Computed values

rhombohedral Pb4SnS4Te [R3m] | MACE-MPA-0 (machine-learned potential) | volume per atom: 28 Å3/atom
NaHg [R-3m] | r2SCAN meta-GGA | volume per atom: 26 Å3/atom; vs expt.: NaHg (Cmcm): volume = 25.26 Å³/atom (diffraction)
tetragonal ordered PtIn0.75Ga0.25 [I4/mmm] | DFT (PBEsol) | volume per atom: 17 Å3/atom
hexagonal Ru7Rh [P-6m2] | DFT (PBEsol) | volume per atom: 13 Å3/atom